Calculated properties

| Crystal | Space group | Functional | Cell volume per atom [Å³ per atom] | lab value |
|---|---|---|---|---|
| trigonal Mo2C | P-31m, no. 162 | DFT (PBEsol) | 12.2 | - |
| CrB-type NiB | - | hybrid DFT (HSE06) | 7.8 | volume 8.02 Å³/atom (diffraction) |